Calculated properties

## tetragonal CuMnAs [#129], -2% equibiaxial strain in (001)
r2SCAN meta-GGA results
remark: not the ground state; doubtful: it relaxed to a cell whose proportions differ from the given one's by over 8%
density of states within about 0.2 eV of the Fermi energy: 0.434 states/eV per atom
spin polarisation in the vicinity of the Fermi level: -27.45 %
largest atomic spin magnetic moment: 4.129 Bohr magnetons
energy relative to the unstrained structure: 4.588 meV atom⁻¹
average in-plane stress (tensile positive): -2.037 GPa
measured: CuMnAs (tetragonal Cu2Sb type, P4/nmm): ordered moment 3.6 μB (film, for Mn, 300 K, neutron diffraction)

## WPtRu [P4/nmm], on the lattice of WPtCu
SCAN+rVV10 results
density of states within about 0.2 eV of the Fermi energy: 0.720 states/eV per atom

## tetragonal Zr₂AuAg [#99]
DFT (PBEsol) results
density of states within about 0.2 eV of the Fermi energy: 0.546 states/eV per atom
average vF: 4.820 10⁵ m/s
Voigt–Reuss–Hill shear modulus: 58.95 GPa
Hill Young's modulus EH: 154.2 GPa
elastic modulus C11: 179.5 GPa
elastic modulus C12: 112.3 GPa

## rhombohedral Ge₃Pb₃C₂ [#160]
optB88-vdW results
density of states within about 0.2 eV of the Fermi energy: 0.238 states/eV per atom

## Sc3Ir2In [P4/mmm]
HISS results
density of states within about 0.2 eV of the Fermi energy: 0.177 states/eV per atom

## trigonal TaPt₂S₃Se₃ [#156], -2.4% strain along [11̄00], no Poisson relaxation
optB86b-vdW results
density of states within about 0.2 eV of the Fermi energy: 0.248 states/eV per atom

## PdAl2 [Fm-3m], +1.2% biaxial strain in the (001) plane
LAK results
density of states within about 0.2 eV of the Fermi energy: 0.374 states/eV per atom
average vF: 10.99 10⁵ m/s
energy relative to the unstrained structure: 2.138 meV atom⁻¹
average in-plane stress (tensile positive): 1.568 GPa

## Si2Ge3C [Imm2], +1% biaxial strain in the (001) plane
SCAN results
density of states within about 0.2 eV of the Fermi energy: 0.026 states/eV per atom

## tetragonal Ta₂Pt [#139]
N12 results
density of states within about 0.2 eV of the Fermi energy: 0.973 states/eV per atom
average vF: 3.813 10⁵ m/s
elastic modulus C11: 352.3 GPa
elastic modulus C12: 167.3 GPa
elastic modulus C13: 183.4 GPa
elastic modulus C33: 390.8 GPa

## cubic Hf₂MnPd [#225]
vdW-DF-cx results
density of states within about 0.2 eV of the Fermi energy: 0.840 states/eV per atom
average vF: 3.673 10⁵ m/s

## ScPt2Si2 [I4/mmm]
HISS results
density of states within about 0.2 eV of the Fermi energy: 0.320 states/eV per atom

## Au3AgCu2 [P4/mmm]
r2SCAN meta-GGA results
density of states within about 0.2 eV of the Fermi energy: 0.270 states/eV per atom

## Pt2Cu2AsPS4 [Cm], at 12 GPa
vdW-DF-cx results
density of states within about 0.2 eV of the Fermi energy: 0.056 states/eV per atom

## D022-Mn3Ga [I4/mmm], +1% uniaxial strain along [001]
DFT-LDA results
density of states within about 0.2 eV of the Fermi energy: 0.740 states/eV per atom
average vF: 2.889 10⁵ m/s
spin polarisation in the vicinity of the Fermi level: -63.33 %
largest atomic spin magnetic moment: 3.469 Bohr magnetons
measured: unstrained Mn3Ga (D0_22, I4/mmm): ordered moment 3.29 μB (for Mn, 2b site, total magnitude, tilted 21 deg from c-axis, neutron diffraction)

## tetragonal ZrNi₆Al [#123]
HISS results
density of states within about 0.2 eV of the Fermi energy: 0.395 states/eV per atom

## V3N [P6322]
PBEsol+SOC results
density of states within about 0.2 eV of the Fermi energy: 1.152 states/eV per atom

## tetragonal WCu₂ [#139]
r2SCAN meta-GGA results
density of states within about 0.2 eV of the Fermi energy: 0.512 states/eV per atom
average vF: 5.745 10⁵ m/s

## cubic MgNiSb [#216], lattice parameters set to InNiSb values
DFT-LDA results
density of states within about 0.2 eV of the Fermi energy: 0.512 states/eV per atom
average vF: 6.466 10⁵ m/s
largest atomic spin magnetic moment: 0.000 Bohr magnetons

## orthorhombic MgIr₃ [#44]
WC results
density of states within about 0.2 eV of the Fermi energy: 0.475 states/eV per atom
average vF: 5.486 10⁵ m/s

## tetragonal AlGa₂Ge [#123]
HSE06 hybrid DFT results
density of states within about 0.2 eV of the Fermi energy: 0.382 states/eV per atom

## cubic Sr₃MgO [#221]
r2SCAN meta-GGA results
remark: doubtful
density of states within about 0.2 eV of the Fermi energy: 0.705 states/eV per atom

## tetragonal Hf₂GaSb₃ [#115]
r2SCAN meta-GGA results
density of states within about 0.2 eV of the Fermi energy: 0.344 states/eV per atom
polarization-averaged intraband plasma energy: 4.089 eV
unscreened plasma energy in the basal plane: 4.781 eV
product of resistivity and electron mean free path, averaged over directions: 21.29 10⁻¹⁶ Ω m²
resistivity–mean free path product in the basal plane: 15.65 10⁻¹⁶ Ω m²

## Ga4NP2Sb [P-4m2]
TPSS results
density of states within about 0.2 eV of the Fermi energy: 0.108 states/eV per atom

## tetragonal MgCu₃ [#139]
DFT-LDA results
density of states within about 0.2 eV of the Fermi energy: 0.289 states/eV per atom
average vF: 10.89 10⁵ m/s